Hf2CN(10-14) slab (space group R-3m) by the study of adsorption in HSE06 (starting from r²SCAN's structures) => E_ad of H using HSE06 0.22 eV, E_ad of S using HSE06 -1.12 eV, hydrogen adsorption energy minus sulfur adsorption energy with the HSE06 hybrid functional 1.34 eV
A15 Nb3Si (space group Pm-3n), partner: sapphire(0001) by DFT-r2SCAN => work of adhesion on sapphire(0001) (r2SCAN) 1.86 J m-2, W_ad/W_coh on α-Al2O3(0001) (r2SCAN) 0.41
ZrCo2Si2 (space group I4/mmm) by DFT-r2SCAN => volume 13.3 Å^3/atom
MgIn14SnO24 (space group P-1) by DFT-r2SCAN => volume 12.9 Å^3/atom
Cu3AsTe4 (space group I-42m) by DFT-r2SCAN => energy cost of the most favourable interchange of two atoms of different species 0.97 eV
BiAl(BO3)2 (space group R-3) by DFT-HSE06 => calculated E_g^dir 5.79 eV
CeB4 (space group P4/mbm) by DFT-PBEsol => net magnetization 0.00 μ_B/atom
KBeAsO4(101) slab (space group I-4) by DFT-r2SCAN => specific surface energy 0.55 J m-2
SnGe2O6 (space group C2/c), Hf atom occupying a Sn lattice site by the study of a defect in DD-RSH-CAM (with r²SCAN's lattice and size correction) => DD-RSH-CAM donor transition level below the conduction band minimum 4.88 eV, deepest defect level from the nearest band edge (DD-RSH-CAM) 1.77 eV
Ba7Ti6O19 (space group C2/m) by DFT-r2SCAN => ΔH_f -3.35 eV per atom
In2Te2Se (space group Cc) by r²SCAN+rVV10 => ΔH_f -0.49 eV per atom
KNb3O8 (space group Cmcm) by DFT-HSE06 => volume 15.2 Å^3/atom [experiment: volume 14.91 Å³/atom (diffraction)]
Ba4Hf3O10 (space group I4/mmm) by r²SCAN+rVV10 => elongation of the equilibrium morphology 1, degree of flatness of the equilibrium particle shape 1.73, area fraction of the dominant facet family in the Wulff shape 48 %, weighted surface energy γ̄ (Wulff shape) 1.07 J m-2, formation energy of a 5-nanometer particle -3.483 eV per atom, particle sphericity from the Wulff construction 0.827
TaMo (space group Pm-3m) by DFT-r2SCAN => shear modulus 81 GPa, Young's modulus of elasticity 218 GPa
ThTa2O7 (space group C2/m) by DFT-r2SCAN => elongation of the equilibrium morphology 1.203, degree of flatness of the equilibrium particle shape 1.16, area fraction of the dominant facet family in the Wulff shape 34 %, weighted surface energy γ̄ (Wulff shape) 1.00 J m-2, formation energy of a 5-nanometer particle -3.334 eV per atom, particle sphericity from the Wulff construction 0.89
Tm3PtAg2 (space group P-3m1) by r²SCAN+rVV10 => density 12.01 g/cc, ΔE vs. competing phases -5 meV atom⁻¹, total DOS at the Fermi energy 0.41 per eV per atom
Nb5B6(131) slab (space group Cmmm) by DFT-r2SCAN => WF 4.23 eV
La3Nd2Sn4(100) slab (space group P2_1/c) by r²SCAN+rVV10 => specific surface energy 0.96 J m-2
Ir2In5(20-1) slab (space group C2/c) by the study of a molecule's splitting in DFT (r²SCAN, on a path from the gas that only a learned potential relaxed) (remark: on (20−1)) => activation barrier E_a for dissociative adsorption of H2(g) calculated with the r2SCAN functional 0 eV
palmierite-type Ba3Nb2O8 by DD-RSH-CAM with spin-orbit coupling => offset of the lowest direct gap above the band gap calculated with DD-RSH-CAM 0.06 eV
CaY2Te4 (space group P2/m) by DFT-HSE06 => calculated energy gap 1.29 eV
MgHg12 (space group Im-3) by r²SCAN+rVV10 => ΔH_f -0.03 eV per atom
InS (space group Pnnm), Hg on In's site by the study of a defect (r²SCAN, against HSE06's band edges) => E_form (mid-gap Fermi level, growth conditions favoring the defect) 0.91 eV
K2CaBr4 (space group Pbam) by r²SCAN+rVV10 => net magnetization 0.00 μ_B/atom
Sr3CdS4 (space group P-43m) by G0W0 with spin-orbit coupling => calculated energy gap 3.82 eV
Gd3BiO3 (space group C2/m), compare: mixture by BEEF-vdW against the same mixture relaxed again => formation energy from competing phases (BEEF-vdW) -7 meV atom⁻¹
HoRh6GeSi3 (space group P-6m2) by DFT-r2SCAN => volume 14.6 Å^3/atom
α-BaAl2Ge2(001) slab by DFT-r2SCAN => specific surface energy 0.77 J m-2
Ba2NiWO6(111) slab (space group Fm-3m) by r²SCAN+rVV10 (remark: about 1.4 eV more on a face of like energy) => semilocal electron affinity χ = E_vac − E_C 1.51 eV, ionisation potential from a semi-local functional 4.55 eV
Zr3SnN(011) slab (space group Cmcm) by DFT-r2SCAN => WF 3.52 eV
Cs24SrPr7O24 (space group Cm) by r²SCAN0 => density 4.87 g/cc, ΔE vs. competing phases 88 meV atom⁻¹
Ga2GeO5 (space group Cmcm) by a calculation of effective masses (r²SCAN on HSE06's structure, without spin-orbit coupling) => splitting between the spin-up and spin-down conduction band minima 0.00 eV, energy separation to the next conduction band at the CBM 2.40 eV, smallest energy separation to the next band among states near the valence band maximum 0.00 eV, effective hole mass m_h* along the direction of smallest mass 0.99 m₀, highest hole effective mass in any crystal direction 4.30 m₀, magnitude of the exchange splitting of the valence band edge 0.00 eV